We ran HSE06 hybrid DFT on InAsO2 (space group R-3m) and found that its calculated band gap is 0.00 eV.
When monoclinic Rh2CuNb3 (space group C2/m, No. 12) is calculated with HSE06 hybrid DFT, the calculated band gap is 0.00 eV.
We ran DFT (PBEsol) on hexagonal AlGaInN3 (space group P63mc, No. 186) and found that its calculated band gap is 0.91 eV.
We ran r2SCAN+rVV10 on triclinic InMnAgTe3 (space group P1, No. 1) (-1.5% (100) biaxial strain) and found that its calculated band gap is 0.89 eV.
We ran HSE06 hybrid DFT on tetragonal Cd2Tl3Cl7 (space group I4/mmm, No. 139) (remark: without LO-TO splitting) and found that its highest zone-center phonon is 233 cm-1.
When orthorhombic AlGa3As3N (space group Pmm2, No. 25) is calculated with HSE06 hybrid DFT, the volume is 19.2 Å³/atom.
We ran r2SCAN meta-GGA on triclinic Ga2ZnSeSTe2 (space group P1, No. 1) (-1% (100) biaxial strain) and found that its energy relative to the unstrained cell is 1.310 meV/atom and its mean in-plane stress, positive in tension is -0.797 GPa.
We ran r2SCAN meta-GGA on rhombohedral In6BAs7 (space group R3m, No. 160) and found that its lowest optical phonon at the zone centre (negative if imaginary) is 26.26 cm⁻¹.
We ran r2SCAN meta-GGA on tetragonal GaAgTe2 (space group P-4m2, No. 115) (remark: without LO-TO splitting) and found that its highest zone-center phonon is 220 cm-1.
When cubic CoKCs2H6 (space group Fm-3m, No. 225) is calculated with HSE06 hybrid DFT, the Poisson's ratio (Hill average) is 0.257, the longitudinal speed of sound in a polycrystal is 3.319 km/s, the transverse speed of sound in a polycrystal is 1.897 km/s and the elastic Debye temperature is 247.1 K.
We ran PET-OMAD-S (machine-learned potential) on tetragonal Al2TeSe4 (space group I4/m, No. 87) and found that its bulk modulus is 24 GPa.
We ran DFT (PBEsol) on Fe3N2 (space group I4/mmm) (-0.75% uniaxial strain along [100]) (remark: not the ground state) and found that its magnetic moment is 0.00 μB/atom.
We ran r2SCAN meta-GGA on orthorhombic PtGe2 (space group Pnnm, No. 58) (uniaxial [001] strain of +2.4%) and found that its volume is 17.9 Å³/atom. In experiments on unstrained PtGe2 (Pnnm), the volume is 17.39 Å³/atom (diffraction).
We ran r2SCAN+D3(BJ) on Ba2SrCaTa2O9 (space group P-3m1) (remark: doubtful: the cell and its end members may not have kept one structure) and found that its energy of mixing from Ba3CaTa2O9 and Sr3CaTa2O9 in the P-3m1 structure is -4.711 meV/atom.
When BAl2N3 (space group Cmc21) is calculated with r2SCAN meta-GGA, the formation energy is -1.41 eV/atom.
When KRbAl2Si2 (space group P4mm) is calculated with MACE-MPA-0 (machine-learned potential), the shear modulus (Hill average) is 12.59 GPa, the Young's modulus (Hill average) is 30.38 GPa, the elastic constant C11 is 47.46 GPa, the elastic constant C12 is 9.14 GPa, the elastic constant C13 is 10.81 GPa and the elastic constant C33 is 16.71 GPa.